Calculated properties

1. GaIrLi2 in F-43m, cubic, (110) facet, 8.4-Å-thick slab: DFT (PBE) vacuum work function 3.63 eV
2. B20 NiSi in P2_13, cubic, (001) facet, 8.9-Å-thick slab: DFT-LDA vacuum work function 4.89 eV; vs observed: NiSi (Pnma): work function = 4.82 eV
3. NbAsP in C2/m, (100) surface, 12.1 Å film: DFT (PBEsol) vacuum work function 4.81 eV
4. C54 TiSi2, (100) facet, 4.8-Å-thick slab: DFT (PBE) vacuum work function 3.89 eV; vs observed: TiSi2 (Fddd): work function = 3.95 eV
5. sudburyite (PdSb), (10-10) facet, 10.5-Å-thick slab: revPBE vacuum work function 4.40 eV
6. MoW2Nb2 in C2/m, monoclinic, (100) facet, 12.9-Å-thick slab: DFT-LDA vacuum work function 3.88 eV
7. LaAu2, (110) film, about 8 Å thick, with Zn for the outermost Au: r2SCAN meta-GGA vacuum work function 3.22 eV
8. TiW7 in Cmmm, (010) surface, 8.9 Å film: r2SCAN meta-GGA vacuum work function 4.83 eV
9. Al4Li9 in C2/m, monoclinic, (001) facet, 10.3-Å-thick slab: DFT (PBEsol) vacuum work function 2.89 eV
10. ScSbSe2Te in R3m, sheet, 3 layers: vdW-DF-cx (remark: doubtful) vacuum work function 3.83 eV
11. t-Te, (0001) facet, 10.0-Å-thick slab: DFT-LDA vacuum work function 4.54 eV; vs observed: Te (P3121): work function = 4.95 eV
12. GaInSSe, Pb_In in a sheet, 1 out of 9: DFT (PBEsol) (remark: doubtful) vacuum work function 4.94 eV